Compound, Symmetry, Case, Functional, Remark, Result, observed
GeSi5, P-3m1, under uniaxial strain of -1% in the [0001] direction, r²SCAN, -, length of lattice vector a 3.880 Å; cell length c 18.76 Å; crystallographic density Dx 2.893 g/cm³; average nearest-neighbour interatomic distance 2.352 Å; shortest Si–X distance (X in the first shell) 2.341 Å; distance from silicon to the furthest atom in its first coordination sphere 2.381 Å, -
HfTi2S6, P-31m, -, LAK, doubtful: it includes the strain energy of another functional's geometry, E_f -1.61 eV/atom, -
ZnAl4As4Te, R3m, -, GGA-PBEsol, -, computed direct band gap 1.295 eV, -
Ta5W4Mo, P4/mmm, -1.5% uniaxial strain along [110], r²SCAN, -, mean atomic volume 16.7 A^3/atom, -
PdCd, Pm-3m, keeping the PdIn lattice, GGA-PBEsol, -, density of states N(E) averaged over approximately EF ± 0.2 eV 0.409 states/eV per atom, -
Hf5MoIr4, P4/mmm, -, GGA-PBEsol, -, E_f -0.74 eV/atom, -
Ba2Zr2S5, P4/mmm, -, SevenNet-0 (machine-learned potential), -, E_f -1.74 eV/atom, -
PbSnHgSe3, P21/m, -, GGA-PBEsol, -, electron band mass 0.22 mₑ, -
Cu2MnGeSe4, Pmn21, -, MACE-MPA-0 (machine-learned potential), -, E_f -0.31 eV/atom, -
rhenium ditelluride, P-6m2, -, r²SCAN+rVV10, -, computed band gap 0.00 eV, -
Sc8AsP5Se2, Immm, -, SevenNet-l3i5 (machine-learned potential), without LO-TO splitting, highest Γ-point phonon frequency 298 cm^-1, -
MgCd2Cl6, C2/m, on the lattice of MgZn2Cl6, evGW0@r²SCAN, -, computed direct band gap 6.683 eV, -
magnesium monoxide, R3m, keeping the ZnO lattice, HSE06+BSE, -, lowest direct exciton binding energy 0.523 eV; energy of the first bright exciton 4.758 eV; refractive index at 589 nm including excitonic effects 1.796, "unstrained MgO (Fm-3m): refractive index = 1.735 (at 589 nm); unstrained MgO (rocksalt, Fm-3m): exciton binding energy = 145 meV"
SrZn2F6, C2/m, -, SevenNet-0 (machine-learned potential), without LO-TO splitting, highest Γ-point phonon frequency 441 cm^-1, -
InB2P2Sb, P3m1, -, r²SCAN, -, density of states N(E) averaged over approximately EF ± 0.2 eV 0.091 states/eV per atom, -
PbZn3SeTe3, Amm2, -, r²SCAN, -, crystallographic density Dx 5.869 g/cm³; average nearest-neighbour interatomic distance 2.622 Å; length of lattice vector a 4.253 Å; b-axis length 10.60 Å; cell length c 10.86 Å; mean bond length between the Pb site and its 4 nearest neighbours 3.128 Å, -
Ba2IrScO6, P4/mmm, "P4/mmm ordering, 67% unlike pairs", GGA-PBEsol, doubtful, spin polarization near the Fermi level -2.58 %; energy relative to the Fm-3m ordering 55.19 meV atom⁻¹, -
Be2Cd3SSe4, I-4m2, -, PET-OMat-S+D3(BJ) (machine-learned potential), -, mean atomic volume 22.6 A^3/atom, -
tetragonal YNbO4, I41/a, "+2% biaxial strain in the (001) plane, other dimensions held", HSE, -, computed direct band gap 5.531 eV; median photon energy hν for optical transitions 9.681 eV, unstrained YNbO4 (C2/c): optical gap = 4.1 eV (absorbance spectrum)
Zr2CoNi, Amm2, under uniaxial strain of -2% in the [001] direction, GGA-PBEsol, -, density of states N(E) averaged over approximately EF ± 0.2 eV 0.814 states/eV per atom; average Fermi velocity 3.147 10⁵ m/s; energy relative to the unstrained structure 1.268 meV atom⁻¹; uniaxial stress σ (positive in tension) -1.378 GPa, -
β-Cr2N, P-31m, at 8 GPa, r²SCAN, -, length of lattice vector a 4.724 Å; cell length c 4.349 Å; crystallographic density Dx 6.993 g/cm³; average nearest-neighbour interatomic distance 1.900 Å; shortest N–X distance (X in the first shell) 1.893 Å; distance from nitrogen to the furthest atom in its first coordination sphere 1.923 Å, "Cr2N (P-31m) at ambient pressure: a = 4.8, c = 4.472 Å (N sites partially disordered), density = 6.51 g/cm³ (X-ray density)"
BaScCuSe3, Cmcm, -3% uniaxial strain along [100], GGA-PBEsol, -, electron band mass 0.64 mₑ, -
Sn2As2Te5, P-3m1, -0.5% biaxial strain in the (0001) plane, r²SCANh, doubtful, computed direct band gap 0.439 eV, -
TiCoAgAl, I-4m2, -, HSE, -, E_f 0.16 eV/atom, -
Ca5Pt2Sn, I4/mcm, -, GGA-PBEsol, -, E_f -0.78 eV/atom, -
lanthanum sesquioxide, Pnma, +1% biaxial strain parallel to (100), PET-OMat-S+D3(BJ) (machine-learned potential), -, energy relative to the unstrained structure 1.740 meV atom⁻¹; average of the two in-plane principal stresses (tension taken as positive) 1.795 GPa, -
Pt2NiAl3, Ibam, -, SevenNet-l3i5 (machine-learned potential), -, maximum zone-centre phonon frequency ω_max of the modelled cell 311.4 cm^-1; energy relative to the P-4m2 ordering 5.885 meV atom⁻¹, -
C2Cl2FNS, P212121, +3.6% biaxial strain parallel to (001), HSE06+D3, -, distance from chlorine to the furthest atom in its first coordination sphere 1.750 Å; strain along the (001) plane normal -2.832 %, -
Nb4Au3, P6/mmm, -, r²SCAN, -, crystallographic density Dx 12.80 g/cm³; average nearest-neighbour interatomic distance 2.663 Å; length of lattice vector a 5.314 Å; cell length c 5.106 Å; mean bond length between the Au site and its 4 nearest neighbours 2.657 Å, -
BaMg2P2O8, P-3, -2% biaxial strain parallel to (0001), r²SCAN, -, mean atomic volume 15.0 A^3/atom, -
C20H16Br2, P-1, -, rVV10, -, mean atomic volume 10.2 A^3/atom, "volume = 10.60 Å³/atom (133 K, diffraction)"
AlCo3, Pm-3m, +3% biaxial strain in the (001) plane, GGA-PBEsol, -, density of states N(E) averaged over approximately EF ± 0.2 eV 1.552 states/eV per atom; average Fermi velocity 1.598 10⁵ m/s; spin polarization near the Fermi level -78.17 %; largest atomic spin magnetic moment 1.474 μB; magnetocrystalline anisotropy energy (positive for an easy axis) 0.021 meV atom⁻¹; Ku 0.314 MJ/m³, -